DFT results

Ba2 O6 Ti1 Zr1 (P4mm, No. 99); GGA-PBE; mass per unit volume 5.957 g/cm3; ⟨d_NN⟩ 2.197 Å; lattice parameter a 4.152 Å; mean bond length between the Ba site and its 4 nearest neighbours 2.864 Å
cubic CaTiO₃ (Pm3̄m, No. 221), at 6 gigapascals; LDA (remark: without LO-TO splitting); highest-frequency Γ mode without LO–TO splitting 666 cm⁻¹
W3MoO12 (P4), -2% biaxial strain in the (001) plane; PET-OMAD-S (machine-learned potential) (remark: without LO-TO splitting); highest-frequency Γ mode without LO–TO splitting 1049 cm⁻¹
L10 NiFe (P4/mmm, No. 123), +3% biaxial strain parallel to (100), zero out-of-plane strain; SevenNet-l3i5 (machine-learned potential) (remark: without LO-TO splitting); highest-frequency Γ mode without LO–TO splitting 179 cm⁻¹
palladinite (PdO); GGA-PBE; enthalpy of formation -0.4 eV/atom; vs measured: formation enthalpy -116 kJ/mol (298 K, Kubaschewski thermochemical tables)
La2 Mo1 N2 O2 (P6̄m2, No. 187); WC; magnetization M 0.1 μB per atom
Ca3ZnO4 (P-6m2); r²SCAN; enthalpy of formation -2.7 eV/atom
Co5Pt2Cu (P3m1), +0.5% biaxial strain in the (0001) plane; GGA-PBEsol; magnetization M 1.1 μB per atom